LuIr2Ge2 in I4/mmm
functional: r2SCAN, for the best-conducting or the mean polarisation
remark: above a zero of ε1 at 2.45 eV that is too damped to count
energy of the lowest plasmon for the best-conducting or the mean polarisation: 16.63 eV

γ-CuI
functional: DFT-HSE06
energy of formation: -0.38 eV per atom
experiment: formation enthalpy = -67.8 kJ/mol (298.15 K)

Li2Sb in F-43m, cubic
functional: DFT-r2SCAN
energy of formation: -0.39 eV per atom

CaIn5N2 in P-3m1, trigonal
functional: r2SCAN+rVV10
spin polarisation of the current, negative for the minority spin: 0.0 %
root-mean-square Fermi velocity: 7.52 10⁵ m/s
lowest plasma frequency of any direction: 1.12 eV
resistivity times mean free path: 27.0 10⁻¹⁶ Ω m²
resistivity times mean free path, along the best axis: 18.9 10⁻¹⁶ Ω m²
resistivity times mean free path, along the worst axis: 186.0 10⁻¹⁶ Ω m²

BiVO4 in P21, no spin
functional: r2SCAN+D3
density: 7.10 g/cm³
experiment: BiVO4 (pucherite, Pbcn): density = 6.63 g/cm³ (calculated from unit cell, X-ray)

Zn2P2Se6 in C2/m, monoclinic
functional: DFT-r2SCAN
mean electron mass: 0.29 electron masses

BaNb2O6 in Pbcn, orthorhombic
functional: DFT-HSE06
computed least direct gap: 5.21 eV
experiment: BaNb2O6 (C2221): band gap = 3.77 eV (powder, diffuse reflectance)

Ca3MgCd4Zn2 in P4/mbm, tetragonal
functional: DFT-PBEsol
net moment: 0.00 μB per atom